First-principles data

crystal & symmetry & case & theory & remark & result & experiment \\
\hline
2H-CuAlO$_{2}$ & P6$_{3}$/mmc & - & GW (G0W0 from PBEsol) & - & theoretical minimum direct band gap 3.500 eV & - \\
aluminum indium arsenide (AlIn$_{3}$As$_{4}$) & P-43m & shear strain of +1.5% between the [110] and [001] directions & DFT-PBE & - & nearest-neighbor distance averaged over all atoms 2.564 Å; minimum distance from Al to its nearest neighbors 2.503 Å; longest Al bond length in the first coordination shell 2.518 Å & - \\
CuO & F-43m & - & DFT (r2SCAN) & - & DOS within ~0.2 eV of E$_{F}$ 1.132 states/eV per atom; average Fermi velocity 2.872 10⁵ m/s & - \\
lithium silver phosphide (Li$_{2}$AgP) & P6$_{3}$/mmc & at a pressure of 4.5 GPa & DFT (r2SCAN) & - & DOS within ~0.2 eV of E$_{F}$ 0.065 states/eV per atom & - \\
Zr$_{2}$S$_{3}$Te & R-3m & - & SevenNet-l3i5 (machine-learned potential) & - & heat of formation -1.35 eV atom⁻¹ & - \\
rock-salt PbTe & Fm-3m & under uniaxial strain of -1% in the [001] direction & PET-OMAD-S (machine-learned potential) & - & volume 33.1 Å^3/atom & unstrained PbTe (Fm-3m): volume = 33.90 Å³/atom (diffraction) \\
intermetallic Mo$_{5}$Cr$_{2}$ & Fmmm & - & DFT-PBEsol & - & volume 14.3 Å^3/atom & - \\
Pb$_{2}$Si$_{4}$C$_{3}$Ge$_{3}$ & P3m1 & - & optB88-vdW & - & DOS within ~0.4 eV of E$_{F}$ 0.194 states/eV per atom & - \\
potassium sodium aluminum telluride (KNaAl$_{2}$Te$_{4}$) & I422 & [001] axis strained by +3%, remaining dimensions unchanged & PBE0@PBE & - & theoretical bandgap 2.84 eV & - \\
In$_{3}$GaTe$_{2}$Se$_{2}$ & P3m1 & - & PET-OMAD-S+D3(BJ) (machine-learned potential) & without LO-TO splitting & highest-frequency Γ mode without LO–TO splitting 253 1/cm & - \\
intermetallic Ti$_{2}$Nb$_{3}$Mo$_{3}$ & Pmm2 & (010) in-plane biaxial strain of +2.4%, no out-of-plane cell relaxation & r²SCAN+rVV10 & - & theoretical bandgap 0.00 eV & - \\
Cu3Au-type PtCu$_{3}$ & - & - & PW91 & without LO-TO splitting & highest-frequency Γ mode without LO–TO splitting 221 1/cm & - \\
lead zinc sulfide (PbZnS$_{2}$) & P3m1 & - & DFT (r2SCAN) & doubtful & m$_{h}$* (harmonic average over directions) 0.603 mₑ & - \\
CoGe & R-3m & +1% biaxial strain in the (11-20) plane, other dimensions held & DFT-PBE & - & DOS within ~0.2 eV of E$_{F}$ 0.830 states/eV per atom; average Fermi velocity 3.471 10⁵ m/s; spin polarization around the Fermi energy -24.26 %; maximum atom-resolved spin moment 0.334 Bohr magnetons & - \\
SiGe$_{3}$ & P3m1 & biaxially strained by -0.75% in the (0001) plane & DFT-PBE & - & theoretical bandgap 0.27 eV & - \\
wurtzite GaN & - & - & PW91 & without LO-TO splitting & highest-frequency Γ mode without LO–TO splitting 656 1/cm & highest zone-centre phonon = 692 cm⁻¹ (300 K, inelastic x-ray scattering) \\
nickel silicide (NiSi$_{2}$) & Fm-3m & [111] axis strained by +2%, remaining dimensions unchanged & PET-OMAD-S (machine-learned potential) & - & energy relative to the unstrained structure 3.246 meV atom⁻¹; axial stress under uniaxial loading (tensile positive) 4.000 GPa & - \\
intermetallic Ag$_{3}$Cu$_{3}$Sn$_{2}$ & Pm & - & DFT-PBE & - & minimum distance from Ag to its nearest neighbors 2.740 Å; longest Ag bond length in the first coordination shell 3.116 Å & - \\
indium telluride (InTe) & - & sheet & DFT (LDA) & - & electron affinity χ 3.98 eV & - \\
intermetallic FeIr$_{3}$ & Pm-3m & - & WC & not the ground state & net spin moment 0.72 μB/atom & - \\
stishovite (SiO$_{2}$) & P4$_{2}$/mnm & under uniaxial strain of +3% in the [110] direction & CHGNet 0.3.0 (machine-learned potential) & - & volume 8.2 Å^3/atom & unstrained SiO2 (P42/mnm): volume = 7.75 Å³/atom (diffraction) \\
InGaAsSb & P222$_{1}$ & - & MACE-MPA-0 (machine-learned potential) & - & heat of formation -0.19 eV atom⁻¹ & - \\
sodium lithium fluoride (Na$_{2}$LiF$_{3}$) & P-3m1 & biaxially strained by +2% in the (0001) plane & RPBE & - & volume 12.7 Å^3/atom & - \\
antifluorite Cu$_{2}$Te & - & at a pressure of 6 GPa & DFT-PBE & - & volume 18.3 Å^3/atom & - \\
gallium aluminum arsenide (Ga$_{2}$AlAs$_{3}$) & P3m1 & biaxially strained by +2.4% in the (0001) plane & GW (G0W0 from PBE) & - & theoretical bandgap 0.68 eV & - \\
yttrium scandium gallium nitride (YSc$_{2}$Ga$_{3}$N$_{6}$) & Cm & - & DFT-PBEsol & - & conduction-band effective mass 0.44 mₑ & - \\
Hf$_{5}$NbC$_{3}$N$_{3}$ & P3m1 & - & MACE-MPA-0 (machine-learned potential) & - & wavenumber of the lowest-lying optical phonon at the Brillouin zone centre (negative if imaginary) 63.45 1/cm & - \\
Sb$_{2}$STe$_{2}$ & - & sheet, biaxial strain ε$_{∥}$ = +0.75% & DFT-PBEsol & - & nearest-neighbor distance averaged over all atoms 2.893 Å; vertical distance between the top and bottom atoms 7.044 Å; minimum distance from Sb to its nearest neighbors 2.696 Å; longest Sb bond length in the first coordination shell 3.132 Å & - \\
calcium palladium arsenide (CaPd$_{2}$As$_{2}$) & I4/mmm & biaxially strained by +2% in the (001) plane & DFT-PBE & without LO-TO splitting & highest-frequency Γ mode without LO–TO splitting 223 1/cm & - \\
rhombohedral BiFeO$_{3}$ & - & under uniaxial strain of +2% in the [0001] direction & DFT-PBEsol & not the ground state & net spin moment 0.65 μB/atom & BiFeO3 (perovskite): saturation moment per atom = 0.01 μB (in a saturating field, 5 K, weak ferromagnetism of canted antiferromagnet, epitaxial film, SQUID magnetometry) \\
lanthanum yttrium gallium oxide (LaYGa$_{2}$O$_{6}$) & R32 & at a pressure of 10 GPa & DFT-PBE & - & lattice parameter along the a axis 5.458 Å; lattice parameter c 13.00 Å; mass per unit volume 6.880 g/cm3; nearest-neighbor distance averaged over all atoms 2.026 Å; minimum distance from Ga to its nearest neighbors 1.952 Å; longest Ga bond length in the first coordination shell 1.975 Å & - \\
tantalum vanadium oxide (TaVO$_{5}$) & Pnma & (001) in-plane biaxial strain of -3.6%, no out-of-plane cell relaxation & DFT-PBEsol & - & energy relative to the unstrained structure 37.46 meV atom⁻¹; average in-plane normal stress (+ tensile, − compressive) -9.711 GPa & - \\